formula & space group & system & expt. & method & calculated E_gap [eV] \\
\hline
Sc3FeIn3Ge2(10-10) & P-62m, #189 & thickness t = 12.2 Å & - & DFT-HSE06 & 0.00 \\
InNiGe & F-43m, #216 & - & - & DFT-HSE06 & 0.00 \\
AuAlS2(001) & C2/c, #15 & thickness t = 14.6 Å & - & DFT-HSE06 & 2.23 \\
perite PbBiO2Cl(110) & - & thickness t = 10.2 Å & PbBiO2Cl (Cmcm): optical gap = 2.45 eV (at an unstated temperature, by diffuse reflectance, on a powder) & HSEsol & 3.25 \\
MoInO4 & I4_1md, #109 & - & - & PBEsol+DMFT & 0.00 \\
MgHg2Te3(100) & Cmc2_1, #36 & thickness t = 13.7 Å & - & HISS & 2.09 \\
Ag2SnTiS4 & Pmn21 & - & - & HISS & 2.09 \\
NiNbP2(11-20) & P6_3/mmc, #194 & thickness t = 8.4 Å & - & vdW-DF2 & 0.00 \\
Nb3W2Mo4(10-10) & P-3m1, #164 & thickness t = 7.8 Å & - & DFT-HSE06 & 0.00 \\
Pd8AuSn6(11-20) & R-3, #148 & thickness t = 7.8 Å & - & HSE12s & 0.00 \\
Zr4AuAs(101) & P4/mcc, #124 & thickness t = 8.4 Å & - & DFT-HSE06 & 0.00 \\
Ru4RhAl5 & - & (110) film, about 9 Å thick ({310} on the underlying cubic axes) & - & HSE12s+SOC & 0.00 \\